Simulation summary

With GGA-PBE, we obtain for V₃Cr₃B₈ in #25 a length of lattice vector a of 2.959 angstrom, a b of 2.979 angstrom and a length of lattice vector c of 13.07 angstrom.
Calculations on 3R-AgNiO₂ in #166 (-2.4% strain applied along the [112̄0] axis) with GGA-PBE yield a length of lattice vector a of 2.984 angstrom, a length of lattice vector c of 18.55 angstrom, a crystal density of 7.068 g/cc, a mean nearest-neighbor separation of 1.978 angstrom, a shortest Ni–neighbor distance in the first coordination shell of 1.931 angstrom and a longest Ni bond length in the first coordination shell of 2.028 angstrom. Experiment gives unstrained AgNiO2 (R-3m) a = 2.939, c = 18.37 Å (diffraction).
Calculations on BeZnO2 in P3m1 (-1% uniaxial strain along [1-100]) with GGA-PBE yield a length of lattice vector a of 2.952 angstrom, a length of lattice vector c of 5.020 angstrom, a crystal density of 4.629 g/cc, a mean nearest-neighbor separation of 1.726 angstrom, a shortest Zn–neighbor distance in the first coordination shell of 1.944 angstrom and a longest Zn bond length in the first coordination shell of 1.969 angstrom.
Calculations on PbCdSe₂ in #156 with GGA-PBEsol yield a length of lattice vector a of 4.327 angstrom, a length of lattice vector c of 8.086 angstrom, a crystal density of 6.049 g/cc and a mean nearest-neighbor separation of 2.705 angstrom.
Calculations on NiAs-type CrTe (biaxial ε∥ = +2.4%, (112̄0) plane) with GGA-PBEsol yield a length of lattice vector a of 4.090 angstrom, a length of lattice vector c of 6.070 angstrom, a crystal density of 6.922 g/cc, a mean nearest-neighbor separation of 2.777 angstrom, a shortest Cr–neighbor distance in the first coordination shell of 2.777 angstrom and a longest Cr bond length in the first coordination shell of 3.035 angstrom. Experiment gives unstrained CrTe (NiAs type, P63/mmc) a = 3.998, c = 6.254 Å.
With DFT-LDA, we obtain for WGe₂SiO₈ in #44 (under 4 GPa) a length of lattice vector a of 6.099 angstrom, a b of 6.199 angstrom, a length of lattice vector c of 5.906 angstrom, a crystal density of 7.216 g/cc and a mean nearest-neighbor separation of 1.826 angstrom.
With r²SCAN, we obtain for YRh₂Si₂ in #139 a length of lattice vector a of 4.043 angstrom, a length of lattice vector c of 9.948 angstrom, a crystal density of 7.167 g/cc, a mean nearest-neighbor separation of 2.531 angstrom, a shortest Si–neighbor distance in the first coordination shell of 2.387 angstrom and a longest Si bond length in the first coordination shell of 2.436 angstrom. As measured, YRh2Si2 (I4/mmm) has a = 4.018, c = 9.897 Å (powder, X-ray diffraction).
Calculations on TbFeGe2O7 in C2/m with PBE+U yield a length of lattice vector a of 10.87 angstrom, a b of 8.659 angstrom, a length of lattice vector c of 6.769 angstrom and a lattice angle β of the conventional cell of 117.4 degrees.
With GGA-PBEsol, we obtain for cubic perovskite CsCaBr₃ in #221 a length of lattice vector a of 5.645 angstrom, a crystal density of 3.809 g/cc and a mean nearest-neighbor separation of 3.056 angstrom. In the lab, CsCaBr3 (Pm-3m) shows a = 5.69 Å. In the lab, CsCaBr3 (Pm-3m) shows a density of 3.72 g/cm³ (Eu2+-doped).
With GGA-PBEsol, we obtain for PtAgCu₂ in #10 (biaxial ε∥ = +1%, (001) plane) a length of lattice vector a of 4.548 angstrom, a b of 2.792 angstrom, a length of lattice vector c of 4.704 angstrom, a crystal density of 12.76 g/cc, a mean nearest-neighbor separation of 2.641 angstrom and a shortest Pt–neighbor distance in the first coordination shell of 2.641 angstrom.
With r²SCAN+D3(BJ), we obtain for Ta2MoReS8 in Cm (+2.4% biaxial strain in the (100) plane) a length of lattice vector a of 12.21 angstrom, a b of 3.320 angstrom, a length of lattice vector c of 11.45 angstrom, a crystal density of 6.529 g/cc, a mean nearest-neighbor separation of 2.429 angstrom and a shortest S–neighbor distance in the first coordination shell of 2.394 angstrom.
With r²SCAN, we obtain for PbZr₃C₂Ge₂ in #35 a length of lattice vector a of 6.897 angstrom, a b of 8.587 angstrom, a length of lattice vector c of 6.012 angstrom, a crystal density of 6.064 g/cc and a mean nearest-neighbor separation of 2.279 angstrom.
With PBE+D3(BJ), we obtain for AlBN₂ in #156 a length of lattice vector a of 2.864 angstrom, a crystal density of 2.255 g/cc and a mean nearest-neighbor separation of 1.656 angstrom.
Calculations on MgCd₂ZnTe₄ in #8 with GGA-PBE yield a length of lattice vector a of 15.19 angstrom, a b of 4.582 angstrom, a length of lattice vector c of 7.951 angstrom, a crystal density of 5.026 g/cc, a mean nearest-neighbor separation of 2.762 angstrom and a lattice angle β of the conventional cell of 99.97 degrees.
Calculations on NbMo₃S₃Se₂Te₃ in #6 (+1.5% strain applied along the [100] axis) with PBE+D3(BJ) yield a length of lattice vector a of 5.857 angstrom, a b of 3.261 angstrom, a length of lattice vector c of 13.12 angstrom, a crystal density of 6.754 g/cc, a mean nearest-neighbor separation of 2.515 angstrom and a shortest Se–neighbor distance in the first coordination shell of 2.521 angstrom.
Calculations on MnInFeO₄ in #74 with PBE+U yield a length of lattice vector a of 6.195 angstrom, a b of 6.380 angstrom and a length of lattice vector c of 8.927 angstrom.